1. intermetallic NbNi3 (R-3m): SevenNet-l3i5 (machine-learned potential) ΔH_f -0.3 eV per atom; vs lab value: NbNi3 (Pmmn): formation enthalpy = -130 kJ/mol (give or take 0.049, by calorimetry)
2. MoS2 (C2/m): DFT-HSE06 computed VBM–CBM gap 0.0 eV
3. intermetallic AuAg4 (I4/m): DFT-HSE06 wavenumber of the lowest-lying optical phonon at the Brillouin zone centre (negative if imaginary) 83.83 cm^-1
4. cobalt palladium telluride (Co3PdTe8) (C2/m), +1.6% [010] uniaxial strain, lateral dimensions fixed: DFT-PBEsol DOS near E_F (about ±0.4 eV) 0.547 states/eV per atom, strain energy 2.085 meV atom⁻¹, uniaxial stress (tension positive) 1.820 GPa